Formula	Symmetry	System	measured	Theory	Volume [Å^3/atom]
wurtzite zinc telluride	P63mc, no. 186	-	volume = 27.59 Å³/atom (diffraction)	RPBE+U	30.3
NaNiSe2	C2/c	-2% biaxial strain in the (001) plane	-	DFT-PBEsol	20.3